Simulation summary

With r²SCAN+D3(BJ), we obtain for Ag2AuSn (Pm) an electronic density of states near the Fermi level (within about 0.2 eV) of 0.270 states/eV per atom.

With DFT (PBEsol), we obtain for TaMnB2 (Amm2) (+1.5% biaxial strain in the (010) plane, other dimensions held) an electronic density of states near the Fermi level (within about 0.2 eV) of 0.511 states/eV per atom, a Fermi-surface average of vF of 3.022 10⁵ m/s, a spin polarization near the Fermi level of 33.96 %, a maximum site-projected spin moment of 1.840 μ_B, a strain energy per atom of 7.794 meV/atom and a mean biaxial stress (tension positive) of 8.907 GPa.

In experiments on InN (P63mc), the Vickers hardness is 11.2 GPa and the Debye temperature is 660 K (298 K). In experiments on InN (P63mc), the C44 is 55 GPa (film, grazing-incidence inelastic x-ray scattering). With DFT (PBEsol), we obtain for hexagonal indium nitride (remark: doubtful) an elastic constant C44 of 46.04 GPa, a Poisson's ratio νH in the Hill approximation of 0.330, an estimated Vickers hardness (empirical correlation) of 7.809 GPa, a polycrystalline longitudinal elastic wave velocity vl of 5.437 km/s, a vt (polycrystal) of 2.737 km/s and a θD from the mean sound velocity of 366.6 K.

With PW91, we obtain for InAlAsSb (Pmm2) a V/N of 30 Å^3/atom.

With PET-OMat-S+D3(BJ) (machine-learned potential), we obtain for In₆As₅N (P31m) (biaxially strained by -1.2% in the (0001) plane) a V/N of 25 Å^3/atom.

With DFT (PBE), we obtain for BaSrZr₂O₆ (Amm2) (biaxially strained by +2.4% in the (100) plane) a CBM effective mass of 0.69 m_0.

With r2SCAN meta-GGA, we obtain for ordered Mg₀.₂Cd₀.₈Ag (P4/mmm) (biaxially strained by -3% in the (110) plane) an electronic density of states near the Fermi level (within about 0.2 eV) of 0.234 states/eV per atom, a strain energy per atom of 20.13 meV/atom and a mean biaxial stress (tension positive) of -6.164 GPa.

With r²SCAN+rVV10, we obtain for LaPt3Ga2 (P6/mmm) (+1% biaxial strain in the (0001) plane) a V/N of 18 Å^3/atom.

Calculations on Sn₄Ge₄Te₉S₃ (P1) with rVV10 (remark: doubtful: the gap is so narrow that the bands may be inverted) yield a CBM effective mass of 0.31 m_0.

With GLLB-SC, we obtain for Li₈GeO₆ (R-3) ((0001)-plane biaxial strain: +1.6%, cell clamped out of plane) a calculated minimum direct energy gap of 6.923 eV.

With r2SCAN meta-GGA, we obtain for In₅AlP₄As₂ (P3m1) a calculated energy gap of 0.9 eV.

With DFT (PBEsol), we obtain for MnS (manganese sulfide) (R-3m) (biaxially strained by +3.6% in the (0001) plane) a net magnetic moment μ of 0.0 μ_B/atom.